Simulation summary

K3BAsP (Cc, no. 9) / GGA-PBEsol / direction-averaged optical dielectric constant: 4.662 / direction-averaged n(0): 2.159
ordered Sn0.5Ge0.5Se0.75Te0.25 (Pm, no. 6) / r2SCAN+rVV10 / electron effective mass: 0.41 m₀
ordered CdS0.2Se0.6Te0.2 (R3m, no. 160), uniaxial ε_[11-20] = +2.4%, ε⊥ = 0 / DFT-LDA / strain-induced change in total energy: 4.067 meV atom⁻¹ / uniaxial tensile stress (negative in compression): 1.972 GPa
BN (F-43m, no. 216), +2.4% isotropic strain within the (110) plane / PET-MAD-S 1.6 (machine-learned potential) / cell volume per atom: 6.1 A^3/atom [measured: unstrained BN (F-43m): volume 5.91 Å³/atom (diffraction)]
monoclinic Cu2SiS3 / HSE / ΔHf: -0.58 eV/atom
Ti2VSi2Ge (Cmmm, no. 65) / GGA-PBEsol / K0: 148 GPa
CaGaAlS4 (P4/nbm, no. 125) / PET-MAD-S 1.6 (machine-learned potential) / K0: 42 GPa
ZnGeN2 (R-3m, no. 166) / mBEEF / calculated minimum direct energy gap: 1.548 eV [measured: ZnGeN2 (Pna21): band gap 3.4 eV (vapor-liquid-solid grown, photoluminescence)]
LaRhNiZn (R3m, no. 160) / GGA-PBEsol / ΔHf: -0.43 eV/atom
AgPt (P4/nmm, no. 129), 4/4 SL / r²SCAN / calculated energy gap: 0.00 eV
CaMn2As2 (P-3m1, no. 164), +3% isotropic strain within the (0001) plane / r²SCAN (remark: not the ground state) / length of lattice vector a: 4.413 angstrom / lattice parameter c: 6.938 angstrom / crystallographic density Dx: 4.254 g/cm3 / average nearest-neighbor distance: 2.742 angstrom / shortest bond length from Mn to its first coordination sphere: 2.653 angstrom / maximum distance from Mn to its first-shell neighbors: 2.660 angstrom [measured: unstrained CaMn2As2 (P-3m1): a = 4.239, c = 7.027 Å (X-ray diffraction)]
ordered BaZn2Al0.5Ga0.5Ge (Amm2, no. 38) / HSE / ΔHf: -0.38 eV/atom